Task: estimate the DFT (LDA) result for Li2TiN2 (11-20) (space group P-3m1) (6.1 Å slab).
Answer: E_vac − E_CBM 2.39 eV

Task: estimate the DFT-HSE06 result for a neutral K vacancy in KBaCoH6 (space group F-43m) (36-atom cell) (remark: doubtful: the run may have ended in a false, metastable or unconverged electronic or spin state).
Answer: theoretical largest gap near EF 2.255 eV, theoretical E_LUMO − E_HOMO 2.255 eV and maximum atom-resolved spin moment 0.291 μ_B

Q: What does DFT-r2SCAN give for the point defect Zr_Hf in ScHf2B6 (space group P-31m) (substitution level 1/12)?
A: The lattice constant a is 5.438 Å, the c is 3.491 Å, the doped-site bond distance d_avg, averaged over the 12 nearest neighbours is 2.526 Å and the relative change in volume per atom is 0.257 %.

Task: estimate the DFT-HSE06 result for Y4GeBiTe2 (space group P2/m).
Answer: ΔHf -1.41 eV per atom

Task: estimate the DFT-r2SCAN result for Nb5MoC6 (space group P-62m).
Answer: bulk modulus B0 291 GPa

Q: What does MS-PBEl give for a neutral C interstitial in Ni2Cu13 (space group P-1) (30-atom cell)?
A: The density of states within about 0.4 eV of the Fermi energy is 0.411 states/eV per atom.

Q: What does DFT-HSE06 give for HfTiPd4Al2 (11-20) (space group P-6m2) (6.3 Å slab)?
A: The theoretical band gap Eg is 0.00 eV.

Q: What does DFT-HSE06 give for the neutral point defect V_Sn (site 2 of 3) in Sn3Ge5 (space group Pmm2) (32-atom supercell, Sn-rich conditions) (remark: doubtful: it includes the strain energy of another functional's geometry)?
A: The E_f is 1.95 eV.

Task: estimate the DFT-r2SCAN result for AuGa (100) (space group Pnma) (9.1 Å slab).
Answer: E_surf 0.92 J/m²

Task: estimate the DFT-PBEsol result for RaI2Br2 (space group P1).
Answer: hole conductivity effective mass (directional harmonic mean) 1.820 mₑ

Q: What does DFT-HSE06 give for the point defect Li_Ag in 2H-AgAlO2 (substitution level 1/8)?
A: The theoretical largest gap near EF is 3.117 eV and the theoretical E_LUMO − E_HOMO is 3.117 eV.
Measurements on undoped AgAlO2 (Pna21) find a band gap of 2.95 eV (powder).

Q: What does HSE06+D3(BJ) give for the point defect In_Hg in HgAlSCl (space group P3m1) (substitution level 1/9)?
A: The theoretical largest gap near EF is 1.606 eV and the theoretical E_LUMO − E_HOMO is 0.000 eV.

Task: estimate the HSE03 result for Ta2Mn (001) (space group I4/mmm) (9.7 Å slab).
Answer: density of states within about 0.2 eV of the Fermi energy 0.684 states/eV per atom

Task: estimate the DFT (LDA) result for the point defect Co_Si in Mn5Si3-type Zr5Si3 (space group P63/mcm) (substitution level 1/12).
Answer: density of states within about 0.4 eV of the Fermi energy 0.685 states/eV per atom

Task: estimate the DD-RSH-CAM result for Zn substituting for In in InAsS4 (space group I-4) (1 in 5) (remark: doubtful: the cells may be in different spin or electronic states, so their differences needn't come from the stated change).
Answer: theoretical largest gap near EF 2.983 eV, theoretical E_LUMO − E_HOMO 0.000 eV, net magnetic moment of the simulation cell (spin only) 0.500 μ_B and maximum atom-resolved spin moment 0.044 μ_B

Q: What does DFT (LDA) give for the neutral point defect V_La in LaNi2Al3 (space group P6/mmm) (36-atom supercell)?
A: The density of states within about 0.4 eV of the Fermi energy is 0.670 states/eV per atom.